Calculated properties

LaAgNi (space group No. 187)
functional: vdW-DF
stiffness matrix element C44: 21.53 GPa

V2Si3C5 (space group No. 156)
functional: MACE-MPA-0 (machine-learned potential)
stiffness matrix element C44: 65.86 GPa

CsCl-type LaAg
functional: r2SCAN
stiffness matrix element C44: 22.36 GPa
ν (Hill average): 0.368
aggregate compressional wave velocity VP: 3.213 km/s
polycrystalline transverse sound velocity: 1.469 km/s
Debye temperature ΘD from the average sound velocity: 162.8 K
experiment: C44 20.9 GPa (270 K, elastic constant measurement), Debye temperature 125 K (cubic, calorimetric)

Sr2ZrIrO6 (space group P4/mmm)
functional: SevenNet-0 (machine-learned potential)
stiffness matrix element C44: 45.58 GPa

Ba2AlNbSe6 (space group No. 123)
functional: PET-OMat-S (machine-learned potential)
stiffness matrix element C44: 24.42 GPa

PbCaNb2O6 (space group No. 123)
functional: MACE-MPA-0 (machine-learned potential)
stiffness matrix element C44: 28.49 GPa
ν (Hill average): 0.365
aggregate compressional wave velocity VP: 6.056 km/s
polycrystalline transverse sound velocity: 2.789 km/s
Debye temperature ΘD from the average sound velocity: 393.1 K

GaAlN2 (space group P-4m2)
functional: PET-OMAD-S+D3(BJ) (machine-learned potential)
stiffness matrix element C44: 153.4 GPa

B2NP (space group R3m)
functional: PET-OMat-S (machine-learned potential)
stiffness matrix element C44: 184.2 GPa

rock-salt InAs (space group Fm-3m)
functional: PBEsol
stiffness matrix element C44: 16.43 GPa
ν (Hill average): 0.326
aggregate compressional wave velocity VP: 3.977 km/s
polycrystalline transverse sound velocity: 2.020 km/s
Debye temperature ΘD from the average sound velocity: 238.4 K
experiment: InAs (F-43m): Poisson's ratio 0.28 (polycrystal), longitudinal speed of sound 4.2 km/s, transverse speed of sound 2.35 km/s; InAs (cubic, F-43m): Debye temperature 251 K

LaN (space group No. 225), lattice fixed to that of LaO
functional: PBEsol
stiffness matrix element C44: 62.16 GPa
ν (Hill average): 0.313
aggregate compressional wave velocity VP: 5.989 km/s
polycrystalline transverse sound velocity: 3.122 km/s
Debye temperature ΘD from the average sound velocity: 407.9 K
experiment: unstrained LaN (B1, Fm-3m): Debye temperature 300 K (calorimetric, computed per mole of metal atoms only, low-temperature specific heat)

Ag2TaNbO6 (space group No. 148)
functional: SevenNet-0 (machine-learned potential)
stiffness matrix element C44: 49.35 GPa
ν (Hill average): 0.354
aggregate compressional wave velocity VP: 5.530 km/s
polycrystalline transverse sound velocity: 2.630 km/s
Debye temperature ΘD from the average sound velocity: 378.9 K

Al4C2Si (space group No. 160)
functional: PET-MAD-S 1.6 (machine-learned potential)
remark: doubtful: it relaxed to a cell whose proportions differ from the given one's by over 8%
stiffness matrix element C44: 17.14 GPa

Ba2VSbO6 (space group No. 123)
functional: MACE-MPA-0 (machine-learned potential)
stiffness matrix element C44: 80.28 GPa

Tl2Te5 (space group I4/m)
functional: PET-OMat-S (machine-learned potential)
stiffness matrix element C44: 9.24 GPa
ν (Hill average): 0.249
aggregate compressional wave velocity VP: 2.182 km/s
polycrystalline transverse sound velocity: 1.261 km/s
Debye temperature ΘD from the average sound velocity: 124.6 K

Cd3In2O6 (space group No. 160)
functional: MACE-MPA-0 (machine-learned potential)
stiffness matrix element C44: 23.72 GPa

AgLi2N (space group No. 123)
functional: PET-OMat-S (machine-learned potential)
stiffness matrix element C44: 15.32 GPa
ν (Hill average): 0.296
aggregate compressional wave velocity VP: 4.714 km/s
polycrystalline transverse sound velocity: 2.537 km/s
Debye temperature ΘD from the average sound velocity: 334.4 K